Computed values

formula & space group & system & method & remark & result & experimental value \\
\hline
Ruddlesden–Popper Sr$_3$Ti$_2$O$_7$ & I4/mmm, tetragonal & shear strain of +2.25% between the [100] and [001] directions & rigid-ion Morse (force field) & - & strain energy per atom 1.297 meV/atom; shearing stress (τ) 1.405 GPa & - \\
YSeO$_3$F & P2$_1$/m, monoclinic & uniaxially strained by +1.5% along [100] & PBEsol & - & static dielectric constant ε$_0$ 8.1 & - \\
AlB$_3$N$_3$P & R3m, rhombohedral & - & r2SCAN & - & a-axis length 2.871 angstrom; lattice parameter c 28.72 angstrom; ρ$_{calc}$ 3.217 g/cm³; average nearest-neighbor distance 1.609 angstrom & - \\
Sn6Si3Ge & R3m & at 1.5 GPa & PBEsol & - & lowest q = 0 optical phonon frequency ν$_{opt}$ (minus sign if imaginary) 27.77 cm-1 & - \\
Na$_4$H$_2$ClBr & P2/m, monoclinic & under an applied pressure of 6 GPa & MN15 & - & computed E$_g$ 6.71 eV & - \\
LiCuIn2Te4 & I-42m & - & PET-OMat-S (machine-learned potential) & - & lowest q = 0 optical phonon frequency ν$_{opt}$ (minus sign if imaginary) 44.61 cm-1 & - \\
MgZn$_3$SeTe$_3$ & R3m, rhombohedral & - & PET-MAD-S 1.6+D3(BJ) (machine-learned potential) & - & lowest q = 0 optical phonon frequency ν$_{opt}$ (minus sign if imaginary) 32.33 cm-1 & - \\
Hf$_2$S$_3$Se & Pm, monoclinic & (100)-plane biaxial strain: -2.25% & rVV10 & without LO-TO splitting & highest Γ-point phonon frequency 321 cm-1 & - \\
La$_2$ZnGa & P4/mmm, tetragonal & - & PBEsol & - & incompressibility 54 GPa & - \\
Pb5SeTe4 & R-3m & - & PBEsol & doubtful & directionally averaged hole effective mass (harmonic mean) 0.106 m_e & - \\
In$_2$SbAsS$_6$ & Pmn2$_1$, orthorhombic & - & PBEsol & - & formation energy per atom -0.41 eV/atom & - \\
Ta$_4$NiIr$_7$ & C2/m, monoclinic & (001)-plane biaxial strain: +2% & PET-OMat-S (machine-learned potential) & without LO-TO splitting & highest Γ-point phonon frequency 186 cm-1 & - \\
MnP-type platinum monogermanide & Pnma, orthorhombic & - & r2SCAN & - & a-axis length 5.777 angstrom; unit-cell parameter b 3.717 angstrom; lattice parameter c 6.114 angstrom; ρ$_{calc}$ 13.54 g/cm³; average nearest-neighbor distance 2.482 angstrom; smallest first-neighbour distance of germanium 2.482 angstrom & a = 5.719, b = 3.697, c = 6.084 Å (diffraction, on the paper's own axes) \\
Ga$_2$PSb & R3m, rhombohedral & (0001)-plane biaxial strain: +1.2% & PBEsol & without LO-TO splitting & highest Γ-point phonon frequency 348 cm-1 & - \\
MoRu$_2$Ni & P$\bar{6}$m2, hexagonal & under an applied pressure of 1.5 GPa & PBEsol & - & N(E) within ~0.2 eV of E$_F$ 1.306 states/eV per atom; mean Fermi speed 3.104 10⁵ m/s; direction-averaged Drude plasma frequency 6.033 eV; free-carrier plasma energy in the ab plane 6.290 eV; Drude ħω_p (c-axis component) 5.484 eV; direction-averaged ρλ 5.659 10⁻¹⁶ Ω m² & - \\
YSc$_2$Ga$_3$N$_6$ & P$\bar{3}$m1, trigonal & - & PBEsol & - & formation energy per atom -1.00 eV/atom & - \\
MoRhCu2 & P4/mmm & - & HSE06 & doubtful: it relaxed to a cell whose proportions differ from the given one's by over 8% & V/N 13.4 Å^3/atom & - \\
Y$_3$IrZn$_2$ & P4/mmm, tetragonal & - & BLYP & - & formation energy per atom -0.68 eV/atom & - \\
chromium monosulfide & P6$_3$/mmc, hexagonal & - & HSE06 & not the ground state; without LO-TO splitting & highest Γ-point phonon frequency 281 cm-1 & - \\
ScAl$_2$GaN$_4$ & Pmm2, orthorhombic & - & PET-MAD-S 1.6 (machine-learned potential) & - & incompressibility 183 GPa & - \\
ScZrW$_4$ & F$\bar{4}$3m, cubic & - & r2SCAN & - & electron-phonon coupling strength λ 0.238; average distance an electron travels between collisions at 300 K 9.252 nm & - \\
Cd3Zn3S5Te & P3m1 & - & SevenNet-0 (machine-learned potential) & - & V/N 24.4 Å^3/atom & - \\
Fe$_3$CoMn$_2$ & P4/mmm, tetragonal & under an applied pressure of 5 GPa & SevenNet-l3i5 (machine-learned potential) & - & V/N 10.7 Å^3/atom & - \\
SrMgIn$_3$ & I$\bar{4}$m2, tetragonal & - & rSCAN & - & computed E$_g$ 0.00 eV & - \\
silicon dioxide & P6$_3$22, hexagonal & - & r2SCAN+D4 & doubtful: the cells may differ in a second way, such as a distortion that only some of them made, so their differences needn't come from the stated change & average high-frequency dielectric constant 2.098 & SiO2 (phase not stated): electronic permittivity = 2.3 (from n squared) \\
Ba$_2$SrMn$_2$O$_8$ & R$\bar{3}$m, rhombohedral & - & PBEsol & doubtful & directionally averaged hole effective mass (harmonic mean) 5.002 m_e & - \\
YGe$_3$ & Cmcm, orthorhombic & [010] axis strained by +2%, remaining dimensions unchanged & r2SCAN & without LO-TO splitting & highest Γ-point phonon frequency 245 cm-1 & - \\
Cu$_2$InGaTe$_2$Se$_2$ & P1, triclinic & - & r2SCAN & without LO-TO splitting & highest Γ-point phonon frequency 223 cm-1 & - \\
Cs$_2$KZrOH$_5$ & I4mm, tetragonal & uniaxially strained by -0.5% along [100] & PBEsol & - & strain energy per atom 0.048 meV/atom; stress along the uniaxial loading direction (positive for tension) -0.155 GPa & - \\
CoCuAl$_2$ & Pmc2$_1$, orthorhombic & - & HISS & doubtful & N(E) within ~0.2 eV of E$_F$ 0.242 states/eV per atom & - \\
GaAl3AsSb3 & R3m & +1.5% uniaxial strain along [1-100] & TASK & - & computed E$_g$ 1.17 eV & - \\
GdLaN$_2$ & R$\bar{3}$m, rhombohedral & - & AM05+U & - & net magnetic moment μ 1.75 μ_B/atom & - \\